{"compound": "Cl1 F3 N2 O4", "space_group": "Pm", "method": "DFT (r2SCAN)", "average volume per atom [A^3/atom]": 19.4}
{"compound": "Br1 Cd1 N1 O3", "space_group": "P1", "method": "r2SCAN+rVV10", "average volume per atom [A^3/atom]": 15.9}
{"compound": "Al1 Be1 Ir1", "space_group": "P4/nmm", "method": "DFT (r2SCAN)", "average volume per atom [A^3/atom]": 12.1}
{"compound": "NaCl-type dysprosium antimonide", "method": "r2SCAN+rVV10", "average volume per atom [A^3/atom]": 29.3, "experiment": "volume = 29.12 Å³/atom (diffraction)"}
{"compound": "gold(I) bromide", "space_group": "Cmme", "method": "vdW-DF-cx", "average volume per atom [A^3/atom]": 27.5, "experiment": "AuBr (I41/amd): volume = 27.85 Å³/atom (diffraction)"}
{"compound": "NiCr2Se2S2", "space_group": "Imma", "method": "DFT (r2SCAN)", "average volume per atom [A^3/atom]": 18.3}
{"compound": "Mg2 Na3 Rb2 Sb6", "space_group": "P4mm", "method": "DFT (r2SCAN)", "average volume per atom [A^3/atom]": 30.7}
{"compound": "Ag1 Cu1 Lu2 Se4", "space_group": "Pmn2₁", "method": "r2SCAN+D4", "average volume per atom [A^3/atom]": 23.1}
{"compound": "Na32 O15", "space_group": "Im3̄m", "method": "DFT (r2SCAN)", "average volume per atom [A^3/atom]": 14.5}
{"compound": "potassium trifluorostannate(II)", "space_group": "Pnma", "method": "DFT (r2SCAN)", "average volume per atom [A^3/atom]": 18.7, "experiment": "KSnF3 (P-1): volume = 19.00 Å³/atom (293 K, diffraction)"}
{"compound": "P2 Rb3 Sc1", "space_group": "Ibam", "method": "DFT (r2SCAN)", "average volume per atom [A^3/atom]": 34.9}
{"compound": "Nb2 Ti1 Zr1", "space_group": "F4̄3m", "method": "DFT (r2SCAN)", "average volume per atom [A^3/atom]": 19.1}
{"compound": "Hg15O2", "space_group": "R-3m", "system": "no spin", "method": "r2SCAN+rVV10", "average volume per atom [A^3/atom]": 23.5}
{"compound": "Ag1 Br1 Cl1 Cs1", "space_group": "P4/nmm", "method": "r2SCAN+rVV10", "average volume per atom [A^3/atom]": 33.1}
{"compound": "Ca1 Ga1 Sn1", "space_group": "P6₃/mmc", "method": "DFT (r2SCAN)", "average volume per atom [A^3/atom]": 25.6}
{"compound": "Po2 Ru1", "space_group": "Pa3̄", "method": "DFT (r2SCAN)", "average volume per atom [A^3/atom]": 25.0}
{"compound": "silver tetraiodomercurate", "space_group": "P2₁", "method": "DFT (r2SCAN)", "average volume per atom [A^3/atom]": 38.1, "experiment": "Ag2HgI4 (I-4): volume = 36.01 Å³/atom (diffraction)"}
{"compound": "S2 Sn2 Ta1", "space_group": "R3̄m", "method": "vdW-DF-cx", "average volume per atom [A^3/atom]": 22.0}
{"compound": "B1 F7 Sn2", "space_group": "C2/c", "method": "DFT (r2SCAN)", "average volume per atom [A^3/atom]": 15.9, "experiment": "B1 F7 Sn2 (P21/c): volume = 16.80 Å³/atom (diffraction)"}
{"compound": "Cs2 Ge1 S1 Te2", "space_group": "C2/m", "method": "r2SCAN+rVV10", "average volume per atom [A^3/atom]": 39.9}
{"compound": "barium tritelluride", "space_group": "P4̄2₁m", "method": "r2SCAN+rVV10", "average volume per atom [A^3/atom]": 35.0}
{"compound": "K2 O6 Re1 Sc1", "space_group": "P4mm", "method": "DFT (r2SCAN)", "average volume per atom [A^3/atom]": 13.1}
{"compound": "double perovskite cesium sodium scandium chloride", "method": "HSE06+D3", "average volume per atom [A^3/atom]": 27.9}
{"compound": "titanium disulfide", "space_group": "R3̄m", "method": "vdW-DF3-opt2", "average volume per atom [A^3/atom]": 19.4, "experiment": "TiS2 (C2/m): volume = 39.12 Å³/atom (diffraction)"}